Simulation summary

When KLiMg2Si4O10F2 in C2/m is calculated with r2SCAN+rVV10, the bulk modulus is 77 GPa.

We ran r2SCAN+rVV10 on Mg2TeSe in I-42d and found that its bulk modulus is 44 GPa.

We ran r2SCAN+rVV10 on MgRu2O8 in P1 and found that its bulk modulus is 15 GPa.

When FeF3 in P6322 is calculated with r2SCAN+U, the bulk modulus is 64 GPa. Experiment gives FeF3 (R-3c) a bulk modulus of 12 GPa (powder, high-pressure energy-dispersive X-ray diffraction).

We ran r²SCAN on Ni12Al11Si in P-3m1 and found that its bulk modulus is 179 GPa.

When Tl2Hg3PoTe3 in P-1 is calculated with r2SCAN+rVV10, the bulk modulus is 25 GPa.

We ran r²SCAN on HfTi10MnB24 in Cmmm and found that its bulk modulus is 251 GPa.

We ran r²SCAN on Y4PdPt in Pmc21 and found that its bulk modulus is 68 GPa.

We ran r²SCAN on TiW2Mn in F-43m and found that its bulk modulus is 178 GPa.

We ran r²SCAN on Bi2Fe4O9 in Pbam and found that its bulk modulus is 89 GPa. Experimentally, it has a bulk modulus of 74 GPa (X-ray diffraction in a diamond anvil cell).

When Sb2F7 in P2_1/m is calculated with r2SCAN+rVV10, the bulk modulus is 26 GPa.

When Lu2CuFeO5 in R3m is calculated with r2SCAN+U, the bulk modulus is 160 GPa.

When V3Mn5NiGa3 in I-4m2 is calculated with r²SCAN, the bulk modulus is 108 GPa.

When La2GdScRuI5 in P1 is calculated with r²SCAN, the bulk modulus is 18 GPa.

When BaCrO3 in P4/mbm is calculated with r²SCAN, the bulk modulus is 170 GPa.

When Pd3Se2 in R32 is calculated with r²SCAN, the bulk modulus is 98 GPa.